Calculated properties

## V2Rh3 in I4/mmm
MACE-MPA-0 (machine-learned potential) results
bulk modulus: 208 GPa

## rhombohedral LaGaO3, under 4.5 GPa pressure
MS1 results
volume: 11.6 Å^3/atom
experimental value: LaGaO3 (R-3c) at ambient pressure: volume 11.91 Å³/atom (diffraction)

## tetragonal Li2RaSiSe4 in I-42m
PBEsol results
min. optical phonon freq. at Γ (imag. as negative): 54.02 cm-1
⟨ε_∞⟩: 5.473
direction-averaged n(0): 2.339

## orthorhombic Nb-Mo-Ru compound Nb6MoRu in Cmmm
PET-OMat-S (machine-learned potential) results
energy per atom referenced to the I4/mmm atomic arrangement: 1.797 meV per atom

## Sr2SnBr8 in C2/m
DD-r2SCANH results
calculated band gap E_g: 2.85 eV

## cubic V-W-Fe compound VWFe4 in F-43m
PBEsol results
magnetic moment: 0.44 μ_B/atom

## monoclinic iron nickel sulfide FeNi2S4 in C2/m
LDA results
density of states N(E) averaged over approximately E_F ± 0.2 eV: 0.782 states/eV per atom
near-E_F spin polarization: -6.56 %
largest atomic spin magnetic moment: 0.134 Bohr magnetons

## tetragonal potassium gold phosphide KAu2P in I-42d, (001) biaxial strain, ε_∥ = +1.5%, ε_⊥ = 0
B3LYP results
calculated band gap E_g: 1.88 eV

## monoclinic lithium cadmium nitride Li4CdN2 in C2/m, biaxially strained by -1.2% in the (0001) plane
MACE-MPA-0 (machine-learned potential) results
E(ε) − E(0): 1.411 meV per atom
mean biaxial stress (tension positive): -1.725 GPa

## orthorhombic NTe in Cmcm, initial symmetry P21/c
LDA results
formation energy per atom: 0.79 eV per atom

## orthorhombic Hf-Fe-Cu compound Hf3FeCu in Fmmm
PET-OMat-S (machine-learned potential) results
G_Hill: 25.40 GPa
Hill Young's modulus E_H: 70.83 GPa
Hill-averaged Poisson ratio: 0.394
longitudinal wave velocity of the polycrystalline aggregate: 3.492 km/s
isotropic aggregate V_S: 1.459 km/s
elastic-constant Debye temperature T_D: 186.7 K

## Y4Ti3O12 in R-3
HSE06 results
density: 5.378 g cm⁻³
mean nearest-neighbour (NN) spacing: 1.985 Å
lattice parameter along the a axis: 5.406 Å
c: 25.30 Å
d_avg (Y site to first-shell neighbours): 2.419 Å